[mBEEF] K2NaInBr4 in P2/m: computed widest gap in the density of states around EF = 3.606 eV, computed E_gap (HOMO-LUMO) = 3.606 eV
[HSE06@PBE] Ta2NbSbO10 in Cm: computed widest gap in the density of states around EF = 4.250 eV, computed E_gap (HOMO-LUMO) = 4.250 eV
[HISS] ZrW2O8 in Pmn21, F substituting for O (site 4 of 6), 1 in 32: computed widest gap in the density of states around EF = 3.686 eV, M_tot per cell = 1 Bohr magnetons, highest spin magnetic moment among all atomic sites = 0.432 Bohr magnetons [experimental value: undoped ZrW2O8 (P213): band gap 4.0 eV]
[GGA-PBEsol] ZnAlAsS in R3m, Cd_Al defect, on 1 of 16 sublattice sites: computed widest gap in the density of states around EF = 0.930 eV, computed E_gap (HOMO-LUMO) = 0.000 eV
[CAM-B3LYP] ZnO (zinc(II) oxide) in P3m1, Ag_Zn defect (site 6 of 6), 5.56% Ag-doped (remark: doubtful): computed widest gap in the density of states around EF = 3.140 eV [experimental value: undoped ZnO (phase not stated): band gap 3.37 eV (bulk literature value)]
[DD-RSH-CAM] ScInZnSe3 in P21/m, neutral V_Se defect (next to 1 Sc and 3 Zn), supercell of 24 atoms: computed widest gap in the density of states around EF = 1.937 eV, computed E_gap (HOMO-LUMO) = 1.937 eV
[LDA] CaTlSbCl6 in P312, neutral Kr_i defect, supercell of 27 atoms: computed widest gap in the density of states around EF = 3.036 eV, computed E_gap (HOMO-LUMO) = 3.036 eV
[HSE06] m-hafnium dioxide, Rh_Hf defect, on 1 of 8 sublattice sites: computed widest gap in the density of states around EF = 2.005 eV, computed E_gap (HOMO-LUMO) = 2.005 eV, M_tot per cell = 1 Bohr magnetons, highest spin magnetic moment among all atomic sites = 0.542 Bohr magnetons [experimental value: undoped HfO2 (monoclinic, P21/c): band gap 5.8 eV]